mBJ run on barium zinc oxysulfide (BaZnOS) (space group P6_3mc, #186) finished: theoretical E_gap = 4.0 eV [measured: BaZnOS (Cmcm): band gap = 3.9 eV (powder, diffuse reflectance)]
HSE06+D3(BJ) run on TeSe3O8 (space group Ama2), -3% uniaxial strain along [010], other dimensions held finished: theoretical E_gap = 4.6 eV
DFT-HSE06 run on Ag2HgGeSe3Te (space group Cm, #8) finished: theoretical E_gap = 0.5 eV
DFT (LDA) run on antiperovskite Mg3NBi, at 20 gigapascals finished: theoretical E_gap = 0.9 eV
DFT-HSE06 run on TaHf4VC3 (space group P3m1) finished: theoretical E_gap = 0.0 eV
DFT-r2SCAN run on TaRhPt (space group P6_3/mmc, #194) finished: theoretical E_gap = 0.0 eV
DFT-HSE06 run on ZnTlAlS4 (space group I-4, #82) finished: theoretical E_gap = 2.4 eV
DFT-HSE06 run on cubic BaZrO3 (space group Pm-3m) finished: theoretical E_gap = 4.7 eV [measured: band gap = 5.0 eV (perovskite, powder, optical spectroscopy)]
RS-DDH run on CsNaMg2As2 (space group P4mm, #99) finished: theoretical E_gap = 1.6 eV
DFT (LDA) run on MgZn2O3 (space group Immm) finished: theoretical E_gap = 1.6 eV [measured: MgZn2O3 (alloy, P63mc): band gap = 3.99 eV (film, optical transmission)]
DFT-r2SCAN run on BaNbNO2 (space group P4mm, #99) finished: theoretical E_gap = 1.8 eV [measured: BaNbNO2 (alloy, Pm-3m): band gap = 1.7 eV]
HSE03 run on K3ZnF6 (space group P-1, #2), -3% equibiaxial strain in (001) (remark: doubtful: a missing or small moment may come from starting with too little spin, or none) finished: theoretical E_gap = 0.0 eV
DFT-PBEsol run on CaAl2Ge2 (space group P-3m1), on the lattice of YAl2Ge2 finished: theoretical E_gap = 0.0 eV
DFT-HSE06 run on EuNiGe3 (space group I4mm, #107) finished: theoretical E_gap = 0.0 eV [measured: band gap = 0 eV (metallic, no gap)]
WC run on L12 Mn3Ge (space group Pm-3m), +1.2% uniaxial strain along [001] finished: theoretical E_gap = 0.0 eV [measured: unstrained Mn3Ge (phase not stated): band gap = 0 eV (a metal, no gap)]
GLLB-SC run on Mg2Pb2SSe3 (space group P3m1, #156) finished: theoretical E_gap = 2.7 eV